DFT results

Experiment gives NaBr (Fm-3m) a volume of 26.64 Å³/atom (diffraction). We ran BLYP on rock salt sodium bromide in Fm3̄m, #225 and found that its atomic volume is 29 Å³/atom. Experimentally, CsBi3Se5 (Pnma) has a volume of 32.86 Å³/atom (293 K, diffraction). We ran revPBE+D3 on CsBi3Se5 in Pnma and found that its atomic volume is 32 Å³/atom. Experimentally, TaN (P6/mmm) has a volume of 11.31 Å³/atom (diffraction). When δ-tantalum nitride in Fm3̄m, #225 is calculated with revPBE+D3, the atomic volume is 10 Å³/atom. Measurements on HfPdSn (F-43m) find a volume of 20.83 Å³/atom (diffraction). When half-Heusler HfPdSn is calculated with vdW-DF3-opt2, the atomic volume is 21 Å³/atom.